DFT results

Zn₃CdS₃Te (R3m) was studied in Stillinger-Weber (force field) (remark: without LO-TO splitting), where its highest Γ-point phonon frequency equals 435 1/cm.
Within r2SCAN, Co₃Ni₃RuTi (Amm2) (at the lattice parameters of TiRuNi₃Al₃) (remark: doubtful: the cell isn't fully relaxed) is found to have a net spin moment of 0.9 Bohr magnetons per atom.
AuNi (R3̄m) was studied in PBEsol, where its average DOS within approximately ±0.2 eV of the Fermi level equals 1.310 states/eV per atom, its mean Fermi speed equals 2.887 10⁵ m/s, its spin polarization near the Fermi level equals -67.77 % and its maximum spin magnetic moment on a single atom equals 0.473 μB.
Within HSE06, In₉AgNi₅ (P31m) (biaxially strained by +2% in the (0001) plane, cell otherwise fixed) (remark: doubtful) is found to have an E(ε) − E(0) of 10.11 meV per atom.
Within rev-vdW-DF2, Pd3WSSe4 (P3m1) is found to have an average DOS within approximately ±0.2 eV of the Fermi level of 0.579 states/eV per atom.
Within r2SCAN, SnIn₅Sb₂AsTe (P1) (biaxially strained by +3% in the (001) plane, cell otherwise fixed) is found to have a theoretical bandgap of 0.0 eV.
Fe8Hg (I4/mmm) was studied in PBEsol, where its average DOS within approximately ±0.2 eV of the Fermi level equals 0.815 states/eV per atom, its spin polarization near the Fermi level equals -16.30 % and its maximum spin magnetic moment on a single atom equals 2.469 μB.
Within r2SCAN, Co₂AlTi (P4/mmm) is found to have a compression modulus of 178 GPa.
Within SevenNet-l3i5 (machine-learned potential), Pt₅Yb (Cm) (+2% biaxial strain parallel to (001)) (remark: doubtful: the cells may differ in a second way, such as a distortion that only some of them made, so their differences needn't come from the stated change) is found to have an E(ε) − E(0) of -13.14 meV per atom and a half-trace of the in-plane stress tensor (compression negative) of 0.918 GPa.
Within PBEsol, MnPbF6 (P-1) (on the lattice of MnSnF6) is found to have a θD from the mean sound velocity of 191.8 K.
Within PBEsol+U, cubic sodium metatantalate is found to have a mean atomic volume of 12 A^3/atom. In experiments on it, the volume is 12.15 Å³/atom (diffraction).
AlRhU (P6̄2m) (ε = +2.25% along [0001], all other strain components zero) was studied in HSE06, where its average DOS within approximately ±0.2 eV of the Fermi level equals 0.486 states/eV per atom, its spin polarization near the Fermi level equals 9.11 % and its maximum spin magnetic moment on a single atom equals 2.004 μB. As measured, unstrained AlRhU (ZrNiAl type, P-62m) has an ordered moment of 0.94 μB (for U, polarized neutron diffraction).
Within BLYP, Bi₂InAu₂ (P6₃/mmc) is found to have an average DOS within approximately ±0.2 eV of the Fermi level of 0.377 states/eV per atom.
L12 Pd₃V (+0.5% biaxial strain parallel to (001)) was studied in WC, where its net spin moment equals 0.3 Bohr magnetons per atom.
TiAlAuSe₄ (I4̄) was studied in HSE06, where its theoretical bandgap equals 1.7 eV.
In₃WMo₂O₁₂ (C2/m) was studied in SevenNet-l3i5 (machine-learned potential), where its lowest zone-center optical phonon frequency (negative if imaginary) equals 76.03 1/cm.
RbAuF4 (P4/mmm) (on the lattice of CsAuF4) was studied in PBEsol, where its average DOS within approximately ±0.2 eV of the Fermi level equals 0.164 states/eV per atom.
Ni₅FeAs (P4/mmm) was studied in HSE06, where its theoretical bandgap equals 0.0 eV.
Within r2SCAN+rVV10, TlI-type stannous sulfide (+1.6% [010] uniaxial strain) is found to have a median energy of optical transitions of 2.911 eV, an E(ε) − E(0) of 0.832 meV per atom and a uniaxial stress (+ tensile, − compressive) of 0.738 GPa.
Within TM, HfMoO5 (Amm2) (at 2 GPa) (remark: doubtful: the average over energy may be far from the value at the Fermi level itself, and can even change the other way) is found to have an average DOS within approximately ±0.2 eV of the Fermi level of 0.319 states/eV per atom.
Within PBEsol, CoRu2Cu (P4/mmm) is found to have a lowest zone-center optical phonon frequency (negative if imaginary) of 128.6 1/cm.
Within r2SCAN, FeCo2Te4 (C2/m) is found to have an average DOS within approximately ±0.2 eV of the Fermi level of 0.384 states/eV per atom, a spin polarization near the Fermi level of 11.13 % and a maximum spin magnetic moment on a single atom of 2.047 μB.
Cd₄MgSTe₄ (I4̄m2) was studied in r2SCAN (remark: without LO-TO splitting), where its highest Γ-point phonon frequency equals 279 1/cm.
Within r2SCAN, Al₅CuAgRh (P3m1) is found to have a theoretical bandgap of 0.0 eV.